## CaBaF4 (P4/mmm, no. 123), +1% biaxial strain in the (001) plane
MACE-MPA-0 (machine-learned potential) results
energy relative to the unstrained cell: 1.239 meV/atom
mean in-plane stress, positive in tension: 1.133 GPa

## cubic ZrO2 (Fm-3m, no. 225)
DFT (PBE) results
bulk modulus: 236 GPa
lab value: ZrO2 (cubic, Fm-3m): bulk modulus = 239 GPa (film, nanostructure, nanocrystalline, 5-10 nm grains, stabilizer-free, derived from indentation, nanoindentation)

## SnGaCu6 (Pmm2, no. 25), -1.6% biaxial strain in the (001) plane
DFT (PBEsol) results
energy relative to the unstrained cell: 4.341 meV/atom
mean in-plane stress, positive in tension: -3.172 GPa

## Zn2YSi2 (P-3m1, no. 164)
DFT (PBEsol) results
density: 4.868 g/cm³
mean distance to the nearest neighbour: 2.521 Å
lattice constant a: 4.100 Å
lattice constant c: 6.462 Å
mean distance from the Zn site to its 4 nearest neighbours: 2.457 Å

## Ni7Al2Ga2 (P-6m2), -3% biaxial strain in the (0001) plane, other dimensions held
DFT (PBE) results
density of states within about 0.4 eV of the Fermi level: 0.569 states/eV per atom
energy relative to the unstrained cell: 30.86 meV/atom
mean in-plane stress, positive in tension: -13.98 GPa

## AlCaCuAs2 (Pmmm, no. 47)
DFT (PBE) results
formation energy: -0.16 eV/atom

## orthorhombic NbPO5, +1% uniaxial strain along [100]
PET-OMat-S+D3(BJ) (machine-learned potential) results
volume: 15.1 Å³/atom
lab value: unstrained NbPO5 (Pnma): volume = 14.25 Å³/atom (diffraction)

## cubic TaBiBa2O6 (Fm-3m, no. 225), +1% uniaxial strain along [111]
DFT (r2SCAN) results
electron effective mass: 0.74 m_e

## Sn6Ir4Gd (I-42m, no. 121)
PBE+U results
largest spin moment on one atom: 6.940 μB

## Sn4Mn6HfGe2 (P6/mmm, no. 191)
DFT (PBE) results
density: 8.956 g/cm³
mean distance to the nearest neighbour: 2.624 Å
lattice constant a: 5.282 Å
lattice constant c: 8.657 Å
mean distance from the Hf site to its 20 nearest neighbours: 3.190 Å

## CrCoS2Br2, 2D sheet
PBEsol+U results
magnetic moment: 0.83 μB/atom

## NbMnSb2 (P-3m1, no. 164)
PET-OMat-S (machine-learned potential) results
bulk modulus: 87 GPa

## Hf2S3Se (P3m1, no. 156)
SevenNet-l3i5+D3(BJ) (machine-learned potential) results
volume: 22.5 Å³/atom

## CaCH2O3Cl (C2/m), -1.5% biaxial strain in the (001) plane, other dimensions held
DFT (r2SCAN) results
calculated band gap: 3.98 eV

## Ti2SrCaO6 (Pmm2, no. 25), -0.5% biaxial strain in the (001) plane
PET-OMat-S (machine-learned potential) results
energy relative to the unstrained cell: 0.340 meV/atom
mean in-plane stress, positive in tension: -0.830 GPa

## Mo2WNb (Pm, no. 6), +3% biaxial strain in the (001) plane, other dimensions held
DFT (PBE) results
mean distance to the nearest neighbour: 2.761 Å
shortest distance from Nb to its first shell of neighbours: 2.755 Å
longest distance from Nb to its first shell of neighbours: 2.881 Å